{"compound": "Co2AlSn2", "space_group": "P-3m1", "system": "ε_biax = +1% in the (10-10) plane", "method": "BLYP", "volume [A^3/atom]": 17.6}
{"compound": "HfPt2S6", "space_group": "P-31m", "method": "rev-vdW-DF2", "elastic stiffness coefficient c13 [GPa]": 17.91, "elastic stiffness coefficient c33 [GPa]": 28.44, "elastic stiffness coefficient c44 [GPa]": 2.97, "Poisson's ratio (Voigt–Reuss–Hill average)": 0.341}
{"compound": "CsUTiTe5", "space_group": "Pmma", "system": "ε_biax = +1.6% in the (001) plane", "experiment": "CsUTiTe5 (Pmma): a = 6.13, b = 8.24, c = 10.363 Å (single crystal, 113 K, single-crystal X-ray diffraction, on the paper's own axes)", "method": "DFT-PBEsol", "cell length a [Å]": 6.164, "unit cell dimension b [Å]": 8.489, "lattice constant c [Å]": 10.01, "ρ [g/cm^3]": 6.703, "⟨dNN⟩ [Å]": 3.024, "minimum first-shell distance around Ti [Å]": 2.773}
{"compound": "La2MoO6", "space_group": "I-42m", "method": "rMS-RPBEl", "E_f [eV/atom]": -2.78}
{"compound": "ilmenite-type ZnTiO3", "space_group": "R-3", "system": "+1% biaxial strain in the (0001) plane", "experiment": "unstrained ZnTiO3 (R-3): density = 5.12 g/cm³ (298 K); unstrained ZnTiO3 (ilmenite, R-3): a = 5.079, c = 13.927 Å", "method": "hybrid DFT (HSE06)", "cell length a [Å]": 5.124, "lattice constant c [Å]": 13.82, "ρ [g/cm^3]": 5.112, "⟨dNN⟩ [Å]": 1.909, "minimum first-shell distance around O [Å]": 1.876, "longest O–neighbour distance in the first coordination sphere [Å]": 2.261}
{"compound": "Ba5Bi2OTe", "space_group": "P4/mmm", "method": "TASK", "hole effective mass (harmonic mean over directions) [m₀]": 0.322}
{"compound": "BeMnS2", "space_group": "I-42d", "system": "under 3 GPa pressure", "method": "DFT-PBEsol", "hole effective mass (harmonic mean over directions) [m₀]": 1.253, "highest spin magnetic moment among all atomic sites [Bohr magnetons]": 3.838, "median optical transition energy [eV]": 4.764}
{"compound": "Sn3Pb3S2Te4", "space_group": "Pm", "system": "+1% uniaxial strain along [100]", "method": "DFT-PBEsol", "volume [A^3/atom]": 29.9}